First-principles data

Compound & Space group & Method & V/N [Å³ per atom] & expt. \\
\hline
ScAlSn & Cmcm & r2SCAN meta-GGA & 21.2 & - \\
orthorhombic NaSi$_2$N$_3$ & Cmc2$_1$ & r2SCAN meta-GGA & 10.5 & volume 10.59 Å³/atom (293 K, diffraction) \\
C20H20Br4I2N4 & P-1 & r2SCAN+rVV10 & 11.8 & - \\
orthorhombic yttrium aluminum germanide Y$_4$AlGe$_8$ & Pmm2 & r2SCAN meta-GGA & 21.0 & - \\
orthorhombic thallium palladium uranium selenide TlPdUSe$_3$ & Cmcm & r2SCAN+rVV10 & 25.1 & - \\
orthorhombic La$_2$NiPtZn$_4$ intermetallic & Amm2 & r2SCAN meta-GGA & 19.4 & - \\
CaAg2Al2 & I4/mmm & r2SCAN meta-GGA & 20.8 & - \\
rhombohedral barium nickel germanide BaNiGe$_2$ & R$\bar{3}$m & r2SCAN meta-GGA & 22.0 & - \\
triclinic CuFe$_2$I$_6$Br$_2$ & P$\bar{1}$ & r2SCAN+U+rVV10 & 37.6 & - \\
orthorhombic strontium uranium oxide Sr$_2$UO$_4$ & Pbam & r2SCAN+U & 16.4 & - \\
tetragonal silver tin selenide AgSnSe$_2$ & P4/mmm & r2SCAN meta-GGA & 23.3 & - \\
Ba2HTeO6 & P1 & r2SCAN meta-GGA & 15.1 & - \\
Cs4 Na1 Rb1 Sb2 & #187 & r2SCAN+rVV10 & 48.2 & - \\
orthorhombic actinium tin sulfide Ac$_2$SnS$_5$ & Pbam & r2SCAN meta-GGA & 24.5 & - \\
orthorhombic scandium aluminum boride ScAlB$_4$ & Cmmm & r2SCAN meta-GGA & 9.3 & - \\
tetragonal ScTaAl$_2$ intermetallic & P4/mmm & r2SCAN meta-GGA & 17.7 & - \\
orthorhombic Y$_6$Ni$_2$Ru intermetallic & Immm & r2SCAN meta-GGA & 23.7 & - \\
rhombohedral yttrium plutonium arsenide YPuAs$_2$ & R$\bar{3}$m & r2SCAN meta-GGA & 25.6 & - \\
monoclinic Hf$_2$Pd$_3$Cu$_2$ intermetallic & C2/m & r2SCAN meta-GGA & 15.5 & - \\
orthorhombic hafnium boride HfB & Cmcm & r2SCAN meta-GGA & 12.9 & - \\
orthorhombic iron germanide Fe$_7$Ge$_4$ & Cmcm & r2SCAN meta-GGA & 12.9 & - \\
hexagonal iron platinum oxide FePt$_3$O$_8$ & P6$_3$mc & r2SCAN meta-GGA & 11.7 & - \\
Ti2Mn5FeB2 & P4/mbm & r2SCAN meta-GGA & 11.8 & - \\
rhombohedral LaMg$_2$Ag$_2$In$_2$ intermetallic & R$\bar{3}$m & r2SCAN meta-GGA & 23.5 & - \\